Q: What does WC give for the calcium bismuth niobium oxide Ca2BiNbO6 [No. 123] (remark: doubtful)?
A: The density of states within about 0.2 eV of the Fermi energy is 0.148 states/eV per atom.

Task: estimate the PW91 result for an atomically thin sheet of ordered W0.5Mo0.5Te2 (biaxially strained in plane by +0.8%).
Answer: average electron effective mass 0.40 m₀

Task: estimate the r2SCAN result for intermetallic LiCdAuSn [No. 216].
Answer: density of states within about 0.2 eV of the Fermi energy 0.227 states/eV per atom, average Fermi velocity 10.88 10⁵ m/s, single-crystal elastic constant C11 70.99 GPa, single-crystal elastic constant C12 71.37 GPa and single-crystal elastic constant C44 29.26 GPa

Q: What does PBE give for the cobalt nickel silicide CoNi3Si8 [No. 12] (under uniaxial strain of -0.5% in the [010] direction)?
A: The density of states within about 0.4 eV of the Fermi energy is 0.196 states/eV per atom.

Task: estimate the EAM (force field) result for Fe [I4/mmm] (remark: doubtful).
Answer: mean atomic volume 11.7 Å^3/atom
In experiments on Fe (Im-3m), the volume is 11.77 Å³/atom (300 K, diffraction).

Q: What does MACE-MPA-0+D3(BJ) (machine-learned potential) give for the lanthanum lutetium aluminum oxide LaLuAl2O6 [No. 123]?
A: The single-crystal elastic constant C44 is 139.6 GPa.

Q: What does PBE give for the barium manganese arsenide Ba2Mn3As4 [No. 23]?
A: The magnetic moment per atom is 0.12 μB per atom.

Q: What does PBE give for an atomically thin sheet of zirconium sulfide ZrS2?
A: The min. optical phonon freq. at Γ (imag. as negative) is 142.3 cm⁻¹.

Q: What does PBE give for the yttrium gallium aluminum nitride YGaAlN3 [No. 8] (under uniaxial strain of -1.5% in the [001] direction)?
A: The largest N–ligand distance in the first coordination shell is 2.013 Å and the average transverse strain is 0.428 %.

Q: What does vdW-DF2 give for ordered WS1.75Te0.25 [No. 8] (under uniaxial strain of +1.6% in the [100] direction)?
A: The hole effective mass (harmonic mean over directions) is 0.714 m₀.

Q: What does WC give for IrOTe [No. 156]?
A: The density of states within about 0.2 eV of the Fermi energy is 1.020 states/eV per atom and the average Fermi velocity is 2.433 10⁵ m/s.

Q: What does PBE give for Ni?
A: The bulk modulus K is 203 GPa.
Experiment gives it a bulk modulus of 176 GPa (fcc, commercial purity).

Q: What does RPBE give for InAlO3 [R32]?
A: The average electron effective mass is 0.26 m₀.

Q: What does LDA give for the copper manganese gallium selenide Cu2MnGaSe4 [No. 82]?
A: The density of states within about 0.2 eV of the Fermi energy is 0.313 states/eV per atom, the spin polarization near E_F is 99.89 % and the max. atomic spin moment m_s is 4.209 μB.

Q: What does r2SCAN give for the silver indium tin antimonide Ag3In5Sn3Sb [No. 38] (remark: doubtful: it includes the strain energy of another functional's geometry)?
A: The formation energy per atom is 0.05 eV per atom.

Task: estimate the rev-vdW-DF2 result for the calcium tin iodide Ca3SnI8 [No. 156] (cell parameters taken from Pb3SnI8).
Answer: calculated minimum direct band gap 2.167 eV

Q: What does LDA give for the lithium oxide Li2O [No. 224] (at a pressure of 2 GPa)?
A: The cell parameter a is 4.026 Å, the density ρ is 1.520 g cm⁻³, the ⟨d_NN⟩ is 1.743 Å and the average distance from the Li site to its 2 nearest neighbors is 1.743 Å.
When Li2O (Fm-3m) at ambient pressure is measured, the density is 2.01 g/cm³ (288 to 293 K).

Q: What does PBEsol give for the barium hafnium nitride BaHfN2 [No. 160]?
A: The formation energy per atom is -1.07 eV per atom.

Task: estimate the PBEsol result for the sodium arsenide Na3As [No. 194].
Answer: bulk modulus K 24 GPa
In the lab, it shows a bulk modulus of 24.5 GPa (α).

Q: What does LDA give for Tl3PBr6 [No. 225]?
A: The mean atomic volume is 31.8 Å^3/atom.

Task: estimate the PBEsol result for T2-Al2MgC2.
Answer: cell parameter a 3.375 Å, unit cell dimension c 5.772 Å, density ρ 2.983 g cm⁻³, ⟨d_NN⟩ 2.101 Å, shortest C nearest-neighbour distance 2.003 Å and largest C–ligand distance in the first coordination shell 2.199 Å
In experiments on Al2MgC2 (P-3m1), a = 3.377, c = 5.817 Å (298 K, diffraction).

Task: estimate the PBEsol+U result for NdGa3 [Pm-3m].
Answer: density of states within about 0.4 eV of the Fermi energy 0.394 states/eV per atom and max. atomic spin moment m_s 2.856 μB

Q: What does mBJ give for GaBiS2Te [No. 44]?
A: The hole effective mass (harmonic mean over directions) is 1.643 m₀.

Q: What does LDA give for the indium gallium zinc oxide InGaZnO4 [No. 160]?
A: The formation energy per atom is -1.89 eV per atom.